{"compound": "tetragonal Ta4AlGe", "space_group": "I422, no. 97", "system": "point defect As(Ge), substituted fraction x = 1/4", "method": "PET-OMat-S (machine-learned potential)", "energy of substitution [eV]": -0.17}
{"compound": "HgIn2S4", "space_group": "Fd-3m", "system": "neutral S-on-Hg antisite, 28-atom cell, from the pure elements", "method": "r2SCAN+D4+SOC", "formation energy E_f [eV]": 2.01}
{"compound": "trigonal LaAu2ZnGa2", "space_group": "P-3m1, no. 164", "method": "BEEF-vdW", "remark": "doubtful: it includes the strain energy of another functional's geometry", "formation energy [eV per atom]": -0.47}
{"compound": "Y2Rh3Sn5", "space_group": "Cmc21", "method": "r²SCAN", "density of states N(E) averaged over approximately EF ± 0.4 eV [states/eV per atom]": 0.408}
{"compound": "alpha-tungstia", "space_group": "P4/ncc, no. 130", "system": "point defect Hf(W), substituted fraction x = 1/8", "method": "MS-PBEl", "remark": "doubtful: it includes the strain energy of another functional's geometry", "energy of substitution [eV]": -0.09}
{"compound": "rhombohedral TiCu2Al4(11-20) surface", "space_group": "R3m, no. 160", "system": "t_film = 5.6 Å", "method": "GGA-PBEsol", "density of states N(E) averaged over approximately EF ± 0.2 eV [states/eV per atom]": 0.543}
{"compound": "rhombohedral TiCrC(11-20) surface", "space_group": "R3m, no. 160", "system": "t_film = 7.4 Å", "method": "GGA-PBEsol", "surface formation energy [J m-2]": 3.17}
{"compound": "trigonal Ca3In4Ge2", "space_group": "P31m, no. 157", "system": "point defect Pb(In) (12-fold site), substituted fraction x = 1/12", "method": "r²SCAN", "density of states N(E) averaged over approximately EF ± 0.4 eV [states/eV per atom]": 0.342}
{"compound": "HfSiC2", "space_group": "Pmc21", "system": "(010) surface, 6.2 Å film", "method": "revTPSS", "electron affinity (EA) [eV]": 3.39}
{"compound": "tetragonal CaRuSn(1 0 0) surface", "space_group": "P4/nmm, no. 129", "system": "t_film = 11.3 Å", "method": "GGA-PBEsol", "surface formation energy [J m-2]": 1.26}
{"compound": "monoclinic Ca5Al4", "space_group": "C2/m, no. 12", "system": "point defect V(Ca)^× (7-fold site), 36-atom supercell", "method": "r²SCAN", "density of states N(E) averaged over approximately EF ± 0.4 eV [states/eV per atom]": 0.692}
{"compound": "WMoGeSi3", "space_group": "Cmcm", "system": "(010) surface, 4.0 Å film", "method": "r2SCAN+D3(BJ)+SOC", "work function Φ [eV]": 4.70}
{"compound": "hexagonal VMo2NbSe8", "space_group": "P-6m2, no. 187", "system": "point defect H(i)^×, 36-atom supercell", "method": "rVV10", "maximum displacement of a host atom from its unrelaxed position [angstrom]": 0.086}
{"compound": "tetragonal Mg4PdAl", "space_group": "I422, no. 97", "method": "MACE-MPA-0 (machine-learned potential)", "single-crystal elastic constant C44 [GPa]": 25.73, "ν (Hill average)": 0.337}
{"compound": "WRh", "space_group": "Pmma", "system": "(100) surface, 13.2 Å film", "method": "LDA", "remark": "doubtful: it includes the strain energy of another functional's geometry", "surface formation energy [J m-2]": 2.94}
{"compound": "tetragonal Rb2PoBr6", "space_group": "I4/m, no. 87", "system": "point defect Te(Br) (3-fold site), substituted fraction x = 1/24", "method": "DD-PBE0", "calculated widest gap in the density of states around EF [eV]": 2.678, "calculated energy gap between occupied and unoccupied states [eV]": 2.678, "net magnetic moment of the simulation cell (spin only) [Bohr magnetons]": 1, "max. atomic spin moment ms [Bohr magnetons]": 0.615}
{"compound": "CoPtSe4", "system": "point defect Se(Co)^× in a sheet, 36-atom simulation cell, with respect to the elemental phases", "method": "SevenNet-0 (machine-learned potential)", "formation energy E_f [eV]": 1.32}
{"compound": "TiV2N", "space_group": "P4/nmm", "system": "Mn substituting for Ti, 1 in 8", "method": "SevenNet-0 (machine-learned potential)", "energy of substitution [eV]": 2.38}
{"compound": "cubic SrIrSi", "space_group": "P213, no. 198", "method": "HSE", "density of states N(E) averaged over approximately EF ± 0.4 eV [states/eV per atom]": 0.498}
{"compound": "LiAlO2", "space_group": "R3m", "method": "r²SCAN", "volume [A^3/atom]": 10.0, "experimental value": "LiAlO2 (P41212): volume = 10.43 Å³/atom (345 K, diffraction)"}
{"compound": "HfNbWC3", "space_group": "P3m1", "system": "Sc substituting for Hf, 1 in 4", "method": "r²SCAN", "remark": "doubtful: the cells may differ in a second way, such as a distortion that only some of them made, so their differences needn't come from the stated change", "energy of substitution [eV]": -0.30}
{"compound": "tetragonal NbSiSb(1 0 0) surface", "space_group": "P4/nmm, no. 129", "system": "t_film = 3.6 Å", "method": "r²SCAN", "work function Φ [eV]": 4.39}
{"compound": "trigonal ZrTi4Se10", "space_group": "P-3m1, no. 164", "system": "point defect V(Ti)^× (site 2 of 2), 45-atom supercell", "method": "r2SCAN+D3(BJ)", "density of states N(E) averaged over approximately EF ± 0.4 eV [states/eV per atom]": 0.360}
{"compound": "CoTeI", "space_group": "C2/m", "system": "sheet, 3 layers", "method": "LDA+U", "valence band maximum below the vacuum level [eV]": 4.83}